Calculated properties

| formula | symmetry | case | method | remark | result | expt. |
|---|---|---|---|---|---|---|
| orthorhombic CsCu₂Br₃ | Cmcm | at a pressure of 3 GPa | vdW-DF2 | - | cell volume per atom 28.7 Å³/atom | CsCu2Br3 (Cmcm) at ambient pressure: volume = 29.52 Å³/atom (diffraction) |
| 1T-NbSe₂ | - | -3% biaxial strain parallel to (0001) | rev-vdW-DF2 | - | electronic density of states near the Fermi level (within about 0.2 eV) 0.544 states/eV per atom; average Fermi velocity 5.253 10⁵ m/s; strain energy 19.88 meV/atom; mean in-plane stress (negative in compression) -5.191 GPa | - |
| trigonal In₃GaN₃As | P3m1 | - | PET-OMAD-S (machine-learned potential) | doubtful: the cell is unstable against strain in DFT | G_Hill 30.73 GPa; Hill-averaged Young's modulus 83.70 GPa; stiffness matrix element C11 130.6 GPa; stiffness matrix element C12 82.35 GPa; stiffness matrix element C13 76.04 GPa; stiffness matrix element C33 187.2 GPa | - |
| tetragonal RuCuAg | I4mm | +0.5% biaxial strain parallel to (110) | DFT-r2SCAN | - | electronic density of states near the Fermi level (within about 0.2 eV) 0.845 states/eV per atom; average Fermi velocity 4.100 10⁵ m/s | - |
| cubic Sn₂LaNbO₆ | Fm3̄m | - | DFT-PBE | doubtful: it includes the strain energy of another functional's geometry | formation energy -2.03 eV per atom | - |
| tetragonal NbTeF₂ | P4/mmm | - | DFT-PBEsol | without LO-TO splitting | highest optical phonon frequency at Γ 536 cm⁻¹ | - |
| SrPbSn2O6 | P4/mmm | - | optB88-vdW | doubtful | harmonic average of the effective mass of holes over crystal directions 1.422 m0 | - |
| hexagonal Sc₂Ta₂Al₃ | P6/mmm | (0001) in-plane biaxial strain of +1%, no out-of-plane cell relaxation | DFT-r2SCAN | - | electronic density of states near the Fermi level (within about 0.2 eV) 0.541 states/eV per atom | - |
| NiO | R-3m | +1.5% uniaxial strain along [11-20] | DFT-PBEsol | - | c-axis length 7.044 Å; theoretical density 7.068 g/cc; nearest-neighbor distance averaged over all atoms 2.056 Å; smallest first-neighbour distance of nickel 2.056 Å; largest Ni–ligand distance in the first coordination shell 2.067 Å; average strain perpendicular to the loading direction -0.562 % | unstrained NiO (low-temperature rhombohedral, R-3m): a = 2.954, c = 7.236 Å; unstrained NiO (trigonal, R-3m): density = 6.79 g/cm³ (296 K, X-ray density) |
| KBiNb2O6 | Fm-3m | - | MACE-MPA-0 (machine-learned potential) | - | lowest zone-center optical phonon frequency (negative if imaginary) -132.2 cm⁻¹ | - |
| monoclinic TiV₃O₈ | C2/m | - | DFT-PBEsol | - | electronic density of states near the Fermi level (within about 0.4 eV) 0.504 states/eV per atom; DOS spin polarization near E_F 78.84 %; G_Hill 113.7 GPa; Hill-averaged Young's modulus 294.9 GPa; largest single-site spin moment (m_max) 0.769 μ_B; ν_VRH 0.297 | - |
| Pb3SSe2 | P-3m1 | - | MACE-MPA-0 (machine-learned potential) | - | lowest zone-center optical phonon frequency (negative if imaginary) 34.67 cm⁻¹ | - |